DD-PBE0 gives Ca substituting for Mg (site 1 of 3) in Mg5Zn2O7 (space group Immm) (10% Ca) a computed widest gap near the Fermi level of 5.811 eV and a computed gap between filled and empty levels of 5.811 eV.
DFT (LDA) predicts that a (11-20) film of intermetallic ZrAuGa (ca. 9 Å thick, outermost gold exchanged for zinc) has a work function of 4.30 eV.
HSE12s gives the (100) surface plane of tantalum aluminum silicide (Ta4AlSi) (space group I422, No. 97) (film 6.2 angstroms in thickness) a work function of 3.80 eV.
mBEEF gives the (110) surface plane of ZB indium monophosphide (film 10.4 angstroms in thickness) (remark: doubtful: it includes the strain energy of another functional's geometry) a surface energy of 0.67 J/m². Experimentally, it has a surface energy of 0.86 J/m² ((110) face, fracture surface energy).
DFT-PBEsol predicts that the (11-20) surface of rhombohedral KO3I (space group R3m) (9.2 Å film) has a surface energy of 0.23 J/m².
DFT-HSE06 gives a neutral vacant Mn site in Ruddlesden-Popper Sr3Mn2O7 (48-atom supercell, referenced to the pure elements) (remark: not the ground state; doubtful: it includes the strain energy of another functional's geometry) a formation energy of 10.75 eV.
DFT-r2SCAN predicts that a neutral vacant Sr site (site 1 of 2) in Sr6SeTe5 (space group C2/m, No. 12) (36-atom supercell) has a mean outward shift of the defect site's first shell of neighbours of 0.073 Å and a largest shift of a host atom of 0.214 Å.
rVV10 gives a sheet of V2Pt3S3Se7 (space group Cm, No. 8) (1L) a cleavage energy of 0.47 J/m².
DFT-r2SCAN gives In substituting for Ge (6-fold site) in tantalum germanide (Ta10Ge7) (space group P-31m, No. 162) (1-in-14 replacement) a lattice constant a of 7.770 Å, a lattice constant c of 5.438 Å, a mean distance from the doped site to its 6 nearest neighbours of 2.662 Å and a change in volume per atom of 1.402 %.
DFT-PBEsol gives a substitutional Ta atom (14-fold site) in elemental chromium (space group Pm-3n, No. 223) (1-in-32 replacement) a substitution energy of 0.58 eV.
DFT (LDA) gives the (001) surface plane of intermetallic Ba2Mg2ScBi4 (space group C2/m, No. 12) (film 21.6 angstroms in thickness) a density of states within about 0.2 eV of the Fermi level of 0.271 states/eV per atom.
r2SCAN+rVV10+SOC predicts that the (010) surface plane of magnesium cadmium sulfide (Mg5CdS6) (space group C2/m, No. 12) (film 5.5 angstroms in thickness) has a computed band gap of 0.81 eV.
DFT-HSE06 gives Pt substituting for Au (site 2 of 4) in intermetallic Au4AgCu2Sn5 (space group P3m1, No. 156) (1-in-12 replacement) a substitution energy of -1.12 eV.
r2SCAN+rVV10 gives the (10-10) surface plane of beta-HCoO2 (film 5.8 angstroms in thickness) a computed band gap of 0.00 eV.
HSE12 predicts that the (110) surface plane of indium gallium aluminum nitride (InGa2Al2N5) (space group I4mm, No. 107) (film 4.3 angstroms in thickness) has an ionization energy of 4.98 eV.
DFT-r2SCAN gives the (010) surface plane of Sc7Ge2Te2 (space group Imm2, No. 44) (film 13.7 angstroms in thickness) a surface energy of 1.48 J/m².
DFT-r2SCAN gives ZrTi4Mn (space group C2/m) a density of states within about 0.4 eV of the Fermi level of 0.881 states/eV per atom.
optB88-vdW predicts that the (010) surface plane of yttrium platinum selenide (Y7Pt2Se2) (space group Imm2, No. 44) (film 22.6 angstroms in thickness) has a work function of 3.75 eV.
HSE06+D3(BJ) predicts that a sheet of TaSn3SSe7 (space group Pm, No. 6) (1L) has a work function of 5.33 eV.
vdW-DF-C09 gives intermetallic Mo3Ru (space group Pm-3n, No. 223) a density of states within about 0.4 eV of the Fermi level of 1.089 states/eV per atom.
B3LYP predicts that As substituting for Se (5-fold site) in manganese monoselenide (space group Amm2, No. 38) (1-in-12 replacement) has a computed widest gap near the Fermi level of 1.289 eV, a computed gap between filled and empty levels of 1.083 eV, a net spin moment of the cell of 1 μB and a largest spin moment on one atom of 4.500 μB. In experiments on undoped MnSe (NaCl type, Fm-3m), the band gap is 2.5 eV.
DFT-HSE06 predicts that As substituting for Ge in dinickel germanide (space group P63/mmc, No. 194) (1-in-12 replacement) has a density of states within about 0.4 eV of the Fermi level of 0.390 states/eV per atom.
DFT-r2SCAN gives the (010) surface of AgCuAl (space group P21/m) (8.8 Å film) a mean distance to the nearest neighbour of 2.620 Å, a distance between the film's outermost nuclei of 6.888 Å and a shortest distance between two atoms of 2.547 Å.
DFT-r2SCAN predicts that the (001) surface plane of thallium zinc chloride (TlZnCl3) (space group C2/m, No. 12) (film 9.7 angstroms in thickness) has an electron affinity of 2.76 eV.
DFT-HSE06 gives the (11-20) surface plane of potassium magnesium cobalt hydride (K2MgCoH6) (space group P-3m1, No. 164) (film 8.6 angstroms in thickness) a work function of 2.55 eV.
HSE03 predicts that intermetallic ErAu4 (space group I4/m, No. 87) has a magnetic moment of 0.51 μB per atom.
DFT-r2SCAN gives a neutral vacant Ti site in zinc-blende titanium(IV) carbide (space group F-43m, No. 216) (54-atom host supercell, Ti-rich regime) a formation energy of 8.53 eV.
BEEF-vdW gives a neutral Ge-on-Ti antisite defect in titanium palladium germanide (Ti2Pd9Ge) (space group P4/mmm, No. 123) (48-atom supercell, referenced to the pure elements) (remark: doubtful: it includes the strain energy of another functional's geometry) a formation energy of 0.95 eV.
r2SCAN+SOC predicts that Ga6N5Sb (space group Pm, No. 6) has a density of states within about 0.4 eV of the Fermi level of 0.102 states/eV per atom.
r2SCAN+D3(BJ) gives a neutral vacant C site in Ti3C2As (space group P63/mmc, No. 194) (48-atom supercell) a density of states within about 0.4 eV of the Fermi level of 0.436 states/eV per atom.
DFT (LDA) gives intermetallic CoNi3 (space group C2/m, No. 12) a magnetic moment of 0.85 μB per atom. As measured, CoNi3 (alloy, Fm-3m) has a saturation moment per atom of 0.9625 μB (magnetic induction).
r2SCAN+SOC gives a neutral vacant In site (12-fold site) in intermetallic CaPt2In7 (space group I4/mmm, No. 139) (30-atom supercell, referenced to the pure elements) (remark: doubtful: it includes the strain energy of another functional's geometry) a formation energy of 1.20 eV.